[HISS] Ge4SSeTe2 (R3m), at 4.5 GPa: theoretical smallest direct gap = 0.778 eV
[BEEF-vdW] BeCu2Cl4 (I-42m), under 16 GPa pressure: theoretical band gap = 2.9 eV
[PBEsol+SOC] Ag3Pd (I4/mmm): density of states within about 0.2 eV of the Fermi level = 0.296 states/eV per atom
[r²SCAN] CsRb3Cl8 (Cm), with the lattice vectors of CsRb3Br8: lowest optical phonon at the zone centre (negative if imaginary) = 10.78 cm⁻¹, mean electronic relative permittivity = 2.509, long-wavelength refractive index (mean over directions) = 1.584
[MACE-MPA-0 (machine-learned potential)] W2CrFe (Fm-3m) (remark: without LO-TO splitting): highest zone-center phonon = 262 cm-1
[r²SCAN] lanthanum oxyselenide (La2O2Se) (P-3m1), under 2 GPa pressure: lowest optical phonon at the zone centre (negative if imaginary) = 104.9 cm⁻¹, mean lattice thermal conductivity at 300 K = 12.30 W/(m K), lattice thermal conductivity across the c axis at 300 K = 13.05 W/(m K), lattice thermal conductivity along the c axis at 300 K = 10.80 W/(m K), mean lattice thermal conductivity at 300 K with a single isotope of each element = 12.58 W/(m K)
[r²SCAN] TiVTa2O8 (Imm2): density of states within about 0.4 eV of the Fermi level = 0.291 states/eV per atom, spin polarisation near the Fermi level = 88.05 %, highest zone-centre vibration of the computed cell = 803.2 cm⁻¹, largest spin moment on one atom = 1.959 μB, energy of mixing from TiTaO4 and VTaO4 in the I41md structure = -8.861 meV/atom
[optB88-vdW] NbIrTiAl (F-43m) (remark: not the ground state): formation energy = -0.5 eV/atom
[optB88-vdW] HfTi2Ga (P4/mmm): formation energy = -0.3 eV/atom
[GGA-PBEsol] SrCdF4 (I41/a): theoretical smallest direct gap = 4.306 eV
[HSEsol] Ti2PdAg (Fm-3m), with the lattice vectors of Sc2PdAg: magnetic moment = 0.8 μB/atom
[MS-B86bl] MnCoIrSn (Pmmm) (remark: doubtful: it relaxed to a cell whose proportions differ from the given one's by over 8%): volume = 15 Å³/atom
[r²SCAN] CdPbSb2 (I-42d), on the lattice of CdSnSb2: mean distance to the nearest neighbour = 2.809 Å, mean distance from the Pb site to its 4 nearest neighbours = 2.883 Å
[HSE06] MnFeAgAl3 (I4/mmm) (remark: doubtful): volume = 15 Å³/atom
[r2SCAN+SOC] Hf2Ge (I4/mcm), ε_[110] = +0.5%, uniaxial: volume = 19 Å³/atom
[GGA-PBEsol] YGe2TaO8 (I-4m2): bulk modulus = 199 GPa
[rVV10] HfSSe (P3m1), under 2 GPa pressure: lowest optical phonon at the zone centre (negative if imaginary) = 19.42 cm⁻¹
[PET-OMAD-S (machine-learned potential)] La2Tl2SSe3 (P3m1): bulk modulus = 38 GPa
[r2SCAN+rVV10] Au6Cu (P4/mmm): density of states within about 0.2 eV of the Fermi level = 0.256 states/eV per atom
[r²SCAN] HfTaGaC (P-3m1), -1% equibiaxial strain in (11-20): lowest optical phonon at the zone centre (negative if imaginary) = 60.85 cm⁻¹
[GGA-PBEsol] LaHfN2 (R-3m): elastic Debye temperature = 481.4 K
[r²SCAN] AuIn2 (Fm-3m): volume = 24 Å³/atom [measured: volume = 22.91 Å³/atom (diffraction)]
[HSE06] strontium hexafluorogermanate (SrGeF6) (R-3m): volume = 13 Å³/atom
[GGA-PBEsol] LiLuOS (P4/nmm): bulk modulus = 79 GPa
[HSE06] Ba3SrIn4N4 (I4mm): formation energy = -0.3 eV/atom
[r²SCAN] ScNiSi (P-62m), with the lattice vectors of ScNiAl: density of states within about 0.2 eV of the Fermi level = 0.350 states/eV per atom
[GGA-PBEsol] Pb2Sn2SeTe3 (R3m), +1% biaxial strain in the (0001) plane (remark: doubtful: the gap is so narrow that the bands may be crossed or inverted): theoretical smallest direct gap = 0.147 eV
[LDA] Cr2MoFe (Fm-3m) (remark: not the ground state): magnetic moment = 0.5 μB/atom
[SevenNet-0 (machine-learned potential)] lutetium niobate (LuNbO4) (F-43m): longitudinal speed of sound in a polycrystal = 5.137 km/s, transverse speed of sound in a polycrystal = 1.782 km/s, elastic Debye temperature = 190.9 K
[GGA-PBEsol] GeSi2 (P-3m1), at 1 GPa: theoretical band gap = 0.4 eV
[HISS] Ga2Sb2TeS3Se2 (P1), with the lattice vectors of Ga2Al2TeS3Se2: theoretical smallest direct gap = 1.143 eV
[GGA-PBEsol] tantalum diarsenide (TaAs2) (P-1): bulk modulus = 147 GPa